HoAlO3 perovskite: calculated and measured properties

Volume. Experiment gives 10.16 Å³/atom (diffraction) and 10.17 Å³/atom (diffraction). Calculations give 9.99 Å³/atom with r2SCANh, 10 Å³/atom with r2SCAN+rVV10, 10.04 Å³/atom with HSE06, 10.06 Å³/atom with r2SCAN+U and 10.06 Å³/atom with r2SCAN.